DFT results

When ScTeCl (Pmmn) is calculated with optPBE-vdW, the calculated bandgap energy is 0.47 eV. We ran HSE06 on Cs₂ScAgCl₆ (Fm3̄m) and found that its calculated bandgap energy is 4.97 eV. When ordered Ba₀.₅Sr₀.₅AuSBr (P4mm) is calculated with HSE06, the calculated bandgap energy is 0.00 eV. When ilmenite-type LiNbO₃ (R3̄) (uniaxial [11̄00] strain of +1.5%) is calculated with QSGW, the calculated bandgap energy is 6.93 eV. In the lab, unstrained LiNbO3 (R3c) shows a band gap of 3.88 eV (UV absorption edge).